## TiRh in P4/mmm, No. 123
revPBE+D3 results
heat of formation: -0.77 eV atom⁻¹
lab value: TiRh (phase not stated): formation enthalpy -143 kJ/mol (calorimetry at 1400 K, high-temperature mixing calorimetry)

## perovskite KNiF3 in Pm-3m
optB86b-vdW results
heat of formation: -2.33 eV atom⁻¹

## hexagonal Laves phase CaMg2
vdW-DF-cx results
heat of formation: -0.13 eV atom⁻¹
lab value: formation enthalpy -39.42 kJ/mol, or -0.1362 eV/atom (acid solution calorimetry)

## half-Heusler MnNiSb in F-43m, No. 216
optB88-vdW results
heat of formation: -0.17 eV atom⁻¹

## Zn2MoO4(TeO3) in P2_1, No. 4
optB88-vdW results
heat of formation: -1.72 eV atom⁻¹

## Cu2Sb in P4/nmm
PBE results
heat of formation: 0.02 eV atom⁻¹
lab value: formation enthalpy -12.6 kJ/mol, or -0.0435 eV/atom (298 K)

## α-MnMoO4 in C2/m
vdW-DF2 results
heat of formation: -2.20 eV atom⁻¹
lab value: formation enthalpy -290.7 kcal/mol (298 K)

## corundum-type Mg4Ta2O9 in P-3c1
vdW-DF2 results
heat of formation: -3.21 eV atom⁻¹

## monoclinic NiWO4
r2SCANh results
heat of formation: -2.08 eV atom⁻¹
lab value: formation enthalpy -270.9 kcal/mol, or -1.958 eV/atom (298 K)

## columbite-type MgNb2O6
r²SCAN results
heat of formation: -2.99 eV atom⁻¹
lab value: formation enthalpy -2576 kJ/mol (powder, DSC heat of reaction of MgO with Nb2O5)

## ε-CoSi
r2SCANh results
heat of formation: -0.37 eV atom⁻¹
lab value: formation enthalpy -100 kJ/mol (298 K)

## rock-salt TaC in Fm-3m
r2SCAN+D4 results
heat of formation: -0.70 eV atom⁻¹
lab value: formation enthalpy -35 kcal/mol (298 K)

## NiAs-type AuSn
LDA results
heat of formation: -0.20 eV atom⁻¹
lab value: formation enthalpy -0.16 eV/atom (nickel arsenide structure)

## spinel ZnFe2O4 in Fd-3m
BEEF-vdW results
heat of formation: -1.31 eV atom⁻¹
lab value: formation enthalpy -1169.4 kJ/mol

## melilite-type Sr2MgSi2O7
HSEsol results
heat of formation: -3.18 eV atom⁻¹
lab value: formation enthalpy -921.74 kcal/mol (298 K)

## Y-123 (Ba2YCu3O7)
vdW-DF2 results
heat of formation: -2.13 eV atom⁻¹
lab value: formation enthalpy -2660 kJ/mol, or -2.12 eV/atom (solution calorimetry)